2H-TaS2 (P63/mmc): calculated and measured properties

### Formation energy
| source | value | notes |
|---|---|---|
| r2SCAN+rVV10 | -1.214 eV/atom | calculated |
| vdW-DF3-opt2 | -1.139 eV/atom | calculated |
| r2SCAN+D4 | -1.216 eV/atom | calculated |
| RPA@r2SCAN | -1.247 eV/atom | calculated |
| HSE06+D3(BJ) | -1.278 eV/atom | calculated |
| LDA | -1.338 eV/atom | calculated |
| optB88-vdW | -1.334 eV/atom | calculated |
| rVV10 | -1.154 eV/atom | calculated |
| PBE+D3(BJ) | -1.181 eV/atom | calculated |
| rev-vdW-DF2 | -1.195 eV/atom | calculated |
| optB86b-vdW | -1.132 eV/atom | calculated |
| r2SCAN+D3(BJ) | -1.282 eV/atom | calculated |
| r2SCAN+D3(BJ)-ATM | -1.277 eV/atom | calculated |
| LDA+SOC | -1.226 eV/atom | calculated |
| experiment | -354 kJ/mol, or -1.223 eV/atom | formation enthalpy, powder, Kubaschewski's thermochemical tables |

### Highest zone-center phonon (calculated without LO-TO splitting)
| source | value | notes |
|---|---|---|
| rVV10 | 383.5 cm⁻¹ | calculated |
| rev-vdW-DF2 | 394.8 cm⁻¹ | calculated |
| BEEF-vdW | 385.9 cm⁻¹ | calculated |
| vdW-DF-C09 | 399.9 cm⁻¹ | calculated |
| LDA | 402.6 cm⁻¹ | calculated |
| r2SCAN+D3(BJ) | 406.9 cm⁻¹ | calculated |
| HSE06+D3(BJ) | 422 cm⁻¹ | calculated |
| PBE+D3(BJ) | 397.7 cm⁻¹ | calculated |
| r2SCAN+D3(BJ)-ATM | 405.8 cm⁻¹ | calculated |
| optB88-vdW | 399.9 cm⁻¹ | calculated |
| r2SCAN+rVV10 | 404.7 cm⁻¹ | calculated |
| experiment | 400 cm⁻¹ | 2H, Raman spectroscopy |

### Lattice constant c
| source | value | notes |
|---|---|---|
| rVV10 | 12.15 Å | calculated |
| PBE+D3(BJ) | 11.74 Å | calculated |
| r2SCAN+D3(BJ) | 12.1 Å | calculated |
| experiment | 12.07 Å | 2H |